DFT results

When indium antimonate (InSbO4) (No. 65) is calculated with DFT (r2SCAN), the volume is 12.3 Å³ per atom. When SrPtP (P-6m2) is calculated with DFT (r2SCAN), the root-mean-square Fermi velocity is 7.41 10⁵ m/s and the difference between the highest and the lowest plasma frequency in r2SCAN is 4.56 eV. When SrPtGa4Si2 (No. 166) is calculated with r2SCAN+rVV10, from the Fermi surface, the mean plasma frequency is 3.94 eV. Experiment gives Cs2KBiCl6 (Fm-3m) an optical gap of 3.35 eV (powder, diffuse reflectance). When Cs2KBiCl6 (No. 225) is calculated with DD-RSH-CAM with spin-orbit coupling, the calculated band gap is 5.73 eV. We ran r2SCAN, for the best-conducting or the mean polarisation on ThPoTe3 (No. 129) (wavelength: 1100, thickness: 10) and found that its energy of the lowest plasmon for the best-conducting or the mean polarisation is 15.99 eV. When KTlSnTe5 (No. 140) (temperature: 300) is calculated with Boltzmann equation in PET-MAD, on a structure that the potential relaxed and DFT didn't, the mean lattice thermal conductivity at 300 K by the Boltzmann equation in a learned potential is 0.47 W/(m K), the lattice thermal conductivity in its best direction at 300 K by the Boltzmann equation in a learned potential is 0.67 W/(m K), the lattice thermal conductivity in its worst direction at 300 K by the Boltzmann equation in a learned potential is 0.37 W/(m K), the ratio of the best direction's lattice thermal conductivity to the worst's at 300 K by the Boltzmann equation in a learned potential is 1.81, the mean lattice thermal conductivity with one isotope of each element at 300 K by the Boltzmann equation in a learned potential is 0.47 W/(m K) and the mean width of the phonons, as a share of their frequency, at 300 K by the Boltzmann equation in a learned potential is 4.5 %. When Nb8C7 (No. 212) is calculated with DFT (r2SCAN), the density is 7.60 g/cm³, the energy above competing phases is -6 meV/atom, the cohesive energy is 7.67 eV/atom and the states at Fermi level is 0.29 per eV per atom. We ran DFT (r2SCAN) on potassium pentafluorotellurate(IV) (KTeF5) (No. 57) and found that its net moment is 0.00 μB per atom. Measurements on P3N3Cl6 (Pnma) find a formation enthalpy of -194.1 kcal/mol (298 K). When phosphorus nitride dichloride (PNCl2) (No. 36) is calculated with r2SCAN+D4, the energy of formation is -0.76 eV per atom. When PdPtZn2 (No. 123) is calculated with DFT-PBEsol, the volume is 13.8 Å³ per atom. We ran DFT (r2SCAN) on CaSn4 (No. 87) and found that its energy of formation is -0.19 eV per atom. When KMo3Te3 (No. 176) is calculated with r2SCAN+rVV10, the net moment is 0.00 μB per atom. We ran DFT-PBEsol on NaAuF4 (P4/mbm) and found that its net moment is 0.00 μB per atom. We ran r2SCAN with spin-orbit coupling on HgPbBi (No. 187) and found that its mean spin splitting at the Fermi level in r2SCAN is 192 meV. When C54 niobium disilicide is calculated with r2SCAN+rVV10, the share of sunlight that a flat surface absorbs is 50 %, the plasmonic quality −ε1/ε2 at 1550 nm is 0.00, the reflectance at 1550 nm is 50 % and the contrast of the reflectance between polarisations at 1550 nm is 21 points. We ran DFT (r2SCAN) on TiFeP (No. 62) and found that its volume is 12.2 Å³ per atom.